According to HSE06, Sr2AlNbO6 [Fm-3m] has a computed minimum direct band gap of 4.51 eV and a computed band-gap energy (incl. SOC) of 4.47 eV. According to r2SCAN, YAgSe2 [P3m1] has a magnetization M of 0.00 μB per atom. Experiment gives Tl2CdGeTe4 (I-42m) a volume of 31.08 Å³/atom (175 K, diffraction). At the r2SCAN+rVV10 level, Tl2CdGeTe4 [I-42m] shows an atomic volume of 31.6 Å³ per atom. According to r2SCAN, NaZnSb [P63mc] has a heat of formation of -0.41 eV per atom. At the isotropic Eliashberg theory in PBEsol level, ZrAl [P4/mmm] shows a Tc (isotropic Migdal–Eliashberg) of 1.5 K. At the r2SCAN level, Sc5Pt9Si7 [P-6] (wavelength: 633, thickness: 10) shows a minimum plasma energy over polarizations of 1.08 eV, a plasma frequency anisotropy ωp,mid/ωp,max along the principal axes of 0.60, an optical reflectance for 633 nm light of 52 %, a plasmonic FOM (−Re ε/Im ε) at 633 nm of 0.00, a lightness in CIE L*a*b* colour space of 77 and a colour coordinate a* of 0.00. At the r2SCAN level, Pt5TlSi [P4/mmm] shows a current spin polarization P (majority minus minority) of 0.0 %, a smallest principal plasma frequency of 3.62 eV, a highest Drude plasma frequency along any direction of 4.86 eV, a ρ0λ of 14.7 10⁻¹⁶ Ω m², a ρ × λ (best axis) of 13.0 10⁻¹⁶ Ω m² and a worst-axis ρλ product of 19.6 10⁻¹⁶ Ω m². According to r2SCAN+rVV10, K4BeBi2 [R-3m] has an atomic volume of 41.5 Å³ per atom. At the r2SCAN+rVV10 level, cubic LiZnSb shows an atomic volume of 20.1 Å³ per atom. According to HSE06, KInO2 [R-3m] has an atomic volume of 14.5 Å³ per atom. According to r2SCAN+rVV10, Tl2HgSiSe4 [I-42m] has a lowest optic-mode frequency ω_opt,min of 25 1/cm, a max. Gamma-point phonon frequency (incl. LO/TO splitting) of 415 1/cm and a frequency of Tl vibrating in phase with its periodic images of 46 1/cm. At the r2SCAN+D4 level, ScOI [C2/m] shows an electron density-of-states effective mass of 3.75 m₀, a smallest vertical gap to the next band up among states near the conduction band edge of 0.01 eV, a minimum directional electron effective mass of 0.93 m₀, a m*e along the heaviest axis of 44.81 m₀, a CB to CB+1 separation ΔE at the CBM k-point of 0.03 eV and a hole density-of-states effective mass of 3.19 m₀.